Measurements on RuGa2 (Fddd) find a formation enthalpy of -123 kJ/mol, or -0.425 eV per atom (give or take 0.017, by direct synthesis calorimetry). Calculations on the Ru-Ga compound RuGa₂ (Fddd) with DFT-PBEsol yield an E_form of -0.44 eV/atom.
Calculations on ordered Sn₀.₂₅Si₀.₇₅ (Pmmn) (biaxial ε∥ = -1.5%, (010) plane) with DFT-r2SCAN yield a cell volume per atom of 22.9 A^3/atom.